| Formula | Space group | System | Method | Remark | Result | expt. |
|---|---|---|---|---|---|---|
| Ba2Rh2Zn | R-3m | -0.8% biaxial strain in the (0001) plane | PBEsol | doubtful: the cells may differ in a second way, such as a distortion that only some of them made, so their differences needn't come from the stated change; without LO-TO splitting | top zone-centre optical mode 216 1/cm | - |
| monoclinic Ge$_{2}$PbTe$_{3}$ | Cm | +2% (001) biaxial strain, out-of-plane dimension fixed | PBEsol | - | calculated E$_{gap}$ 0.49 eV | - |
| Pd | Fm-3m | - | LDA | - | volume 14.2 Å³/atom | volume 14.75 Å³/atom (diffraction) |
| orthorhombic ordered K$_{0.5}$Na$_{0.5}$C | Pmmn | - | DD-RSH-CAM | - | calculated E$_{gap}$ 7.59 eV | - |
| tetragonal AsBi$_{2}$N | P4/mmm | - | PBEsol | - | E$_{form}$ 0.66 eV/atom | - |
| orthorhombic CsF$_{7}$LuY | Amm2 | - | PBEsol | - | E$_{form}$ -3.88 eV/atom | - |
| orthorhombic PtSeTe | Pmn2$_{1}$ | - | PBEsol | - | mean density of states in a window of roughly ±0.2 eV centred on E$_{F}$ 0.590 states/eV per atom; intraband plasma frequency ω$_{p}$ (isotropic average) 3.102 eV; direction-averaged resistivity scaling figure of merit (ρ$_{0λ}$) 20.02 10⁻¹⁶ Ω m² | - |
| monoclinic BiSe$_{3}$Sr | C2/m | - | TASK | - | hole effective mass (harmonic mean over directions) 0.266 mₑ | - |
| rhombohedral CuInSe$_{2}$ | R-3m | - | PET-MAD-S 1.6 (machine-learned potential) | - | volume 26.3 Å³/atom | CuInSe2 (I-42d): volume 24.24 Å³/atom (diffraction) |
| Ca4Po3Te | Pm-3m | - | PBEsol | - | hole effective mass (harmonic mean over directions) 0.233 mₑ; G$_{VRH}$ 22.73 GPa; isotropic Young's modulus in the Voigt–Reuss–Hill (VRH) scheme 56.62 GPa; maximum phonon frequency at Γ (simulation cell) 162.6 1/cm; E$_{mix}$ (ref. CaPo and CaTe, both Fm-3m) 4.388 meV/atom; Poisson's ratio from the Hill-averaged bulk and shear moduli 0.245 | - |
| LaNiAl | P-62m | - | r2SCAN | - | electrical resistivity at 300 K 101.8 micro-ohm cm | - |
| AgAl3 | Pmmm | - | PBEsol | doubtful | average electron speed at the Fermi level 11.45 10⁵ m/s | - |
| trigonal dicesium plutonium hexachloride (Cs$_{2}$PuCl$_{6}$) | P-3m1 | under biaxial strain of +2.4% in the (11-20) plane | PBEsol | - | lowest zone-center optical phonon frequency (negative if imaginary) 31.79 1/cm | - |
| CuPt-ordered In$_{0.5}$Al$_{0.5}$P | R3m | pressure: 2 GPa | LDA | - | volume 22.0 Å³/atom | - |
| rhombohedral F$_{2}$FrK | R-3m | under biaxial strain of -2.4% in the (0001) plane | r2SCAN | - | E$_{strained}$ − E$_{unstrained}$ 4.028 meV/atom; average in-plane normal stress (+ tensile, − compressive) -1.158 GPa | - |
| tetragonal CuLiSc$_{2}$Se$_{4}$ | I-42m | - | PBEsol | without LO-TO splitting | top zone-centre optical mode 324 1/cm | - |